Simulation summary

Formula & Space group & System & Method & Remark & Result & expt. \\
\hline
Ag3Sn & Pm-3m & lattice parameters set to Pt3Sn values & LDA & - & calculated band gap E_g 0.00 eV & unstrained Ag3Sn (Pmmn): band gap = 0 eV (a metal, no gap) \\
In3GaSe2S2 & R3m & +1.6% equibiaxial strain in (0001) & r2SCAN+D3(BJ) & - & strain energy 3.983 meV per atom; average of the two in-plane principal stresses (tension taken as positive) 1.494 GPa & - \\
rutile-type zirconium oxide & P42/mnm & -2.4% equibiaxial strain in (100) & PET-OMat-S+D3(BJ) (machine-learned potential) & - & cell volume per atom 12.7 Å3/atom & unstrained ZrO2 (P21/c): volume = 11.72 Å³/atom (diffraction) \\
NaAg4Cl5 & C2/m & - & GFN1-xTB (tight binding) & without LO-TO splitting & maximum zone-center phonon frequency (no LO-TO splitting) 220 cm⁻¹ & - \\